Computed values

Crystal	Space group	System	Theory	Remark	Result	measured
iridium oxide IrO<sub>2</sub>	P4<sub>2</sub>/mnm	-	RPBE	-	average DOS within approximately ±0.2 eV of the Fermi level 0.516 states/eV per atom	-
fcc Al	-	-	LDA+SOC	-	average DOS within approximately ±0.2 eV of the Fermi level 0.407 states/eV per atom; Fermi velocity averaged over the Fermi surface 14.16 10⁵ m/s	-
ordered CaTe<sub>0.5</sub>Se<sub>0.5</sub>	P4/mmm	-	DFT-LDA	-	K<sub>0</sub> 49 GPa	-
HfZrCSi	P4/mmm	-	GGA-PBE	-	lowest optical phonon frequency at Γ (imaginary shown as negative) 47.45 cm-1	-
beryllium tin sulfide BeSnS<sub>2</sub>	P-4m2	fixed BeZnS<sub>2</sub> cell	HSE03	-	computed band gap 0.00 eV	-
L11 NiCu	R-3m	-	PET-OMAD-S (machine-learned potential)	-	C<sub>44</sub> 59.58 GPa; polycrystalline Poisson's ratio ν (Hill average) 0.324; speed of sound (longitudinal, polycrystalline) 5.552 km s⁻¹; polycrystalline transverse sound velocity 2.835 km s⁻¹; θ<sub>D</sub>^el 428.4 K	-
B1 LaS	-	-	optB88-vdW	-	average DOS within approximately ±0.2 eV of the Fermi level 0.499 states/eV per atom; Fermi velocity averaged over the Fermi surface 8.180 10⁵ m/s	-
SrZn<sub>5</sub> intermetallic	P6/mmm	fixed SrAg<sub>5</sub> cell	GGA-PBE	-	average DOS within approximately ±0.2 eV of the Fermi level 0.465 states/eV per atom	-
B2 TiOs	Pm-3m	-	PET-MAD-S 1.6 (machine-learned potential)	-	K<sub>0</sub> 211 GPa	-
Ti<sub>2</sub>NbRu<sub>3</sub> intermetallic	P4/mmm	-	GGA-PBEsol	-	computed band gap 0.00 eV	-
Mo3Ir	Pm-3n	on the lattice of Nb3Ir	GGA-PBE	doubtful	average DOS within approximately ±0.2 eV of the Fermi level 1.231 states/eV per atom	-
titanium vanadium carbide TiVC<sub>2</sub>	P4/mmm	-	GGA-PBEsol	-	formation enthalpy -0.71 eV/atom	-
α-Ti	-	ε<sub>biax</sub> = -3.6% in the (0001) plane	WC	doubtful	Fermi velocity averaged over the Fermi surface 2.488 10⁵ m/s	-
AlWCAs	P3m1	-	GGA-PBEsol	-	C<sub>13</sub> 105.5 GPa; C<sub>33</sub> 180.7 GPa; C<sub>44</sub> 50.55 GPa; free-carrier plasma energy averaged over all directions 6.606 eV; in-plane Drude plasma frequency 5.042 eV; Drude ħω_p (c-axis component) 8.948 eV	-
NbCu intermetallic	P6<sub>3</sub>/mmc	-	PW91	-	formation enthalpy 0.56 eV/atom	-
FeSi-type PtGa	-	fixed PtAl cell	DFT-LDA	-	average DOS within approximately ±0.2 eV of the Fermi level 0.196 states/eV per atom	-
rock-salt MgS	Fm-3m	+4.5% shear strain between [110] and [001]	HSE06@PBE	-	computed min. direct gap 4.705 eV	-
TaAg3	Pm-3m	-	GGA-PBEsol	-	average DOS within approximately ±0.2 eV of the Fermi level 1.776 states/eV per atom; Fermi velocity averaged over the Fermi surface 2.175 10⁵ m/s	-
O3-NaRhO<sub>2</sub>	-	ε<sub>biax</sub> = +1% in the (0001) plane	GGA-PBEsol	-	a-axis lattice constant 3.157 angstrom; unit-cell edge length c 15.14 angstrom; mass density 6.017 g/cm^3; mean nearest-neighbour (NN) spacing 2.150 angstrom; shortest O nearest-neighbour distance 2.070 angstrom; first-shell O bond distance (max.) 2.070 angstrom	unstrained NaRhO2 (R-3m): a = 3.097, c = 15.527 Å (diffraction)
indium aluminum arsenide InAl<sub>2</sub>As<sub>3</sub>	I-4m2	fixed GaAl<sub>2</sub>As<sub>3</sub> cell	PBE+D3(BJ)	-	computed min. direct gap 1.446 eV	-
L12 Ag<sub>3</sub>Au	Pm-3m	-	r²SCAN	-	free-carrier plasma energy averaged over all directions 8.484 eV; ⟨ρλ⟩ (orientational average) 9.735 10⁻¹⁶ Ω m²	-
SiC	P6<sub>3</sub>/mmc	-	GGA-PBEsol	-	average volume per atom 8.3 Å^3/atom	SiC (R3m): volume = 10.36 Å³/atom (diffraction)
magnesium copper phosphide MgCuP	P6<sub>3</sub>/mmc	-	GGA-PBE	-	average DOS within approximately ±0.2 eV of the Fermi level 0.115 states/eV per atom	-
L12 Pd<sub>3</sub>Au	Pm-3m	-	r²SCAN	doubtful	average DOS within approximately ±0.4 eV of the Fermi level 1.265 states/eV per atom	-